Computed values

MACE-MPA-0 (machine-learned potential) gives Lu3GeN3O2 (space group Fmm2) (remark: without LO-TO splitting) an ω_max(Γ) of 890 1/cm.
PET-MAD-S 1.6 (machine-learned potential) predicts that Hg2SSe (space group P3m1) (ε_biax = -2.4% in the (0001) plane) (remark: without LO-TO splitting) has an ω_max(Γ) of 255 1/cm.
In the lab, unstrained GaP (F-43m) shows a highest zone-centre phonon of 364.2 cm⁻¹ (far-infrared ellipsometry). GFN1-xTB (tight binding) predicts that zinc blende GaP (space group F-43m) (under uniaxial strain of +2% in the [110] direction) (remark: without LO-TO splitting) has an ω_max(Γ) of 301 1/cm.
PET-OMat-S (machine-learned potential) gives delta-AuSn (space group P63/mmc) (remark: without LO-TO splitting) an ω_max(Γ) of 153 1/cm.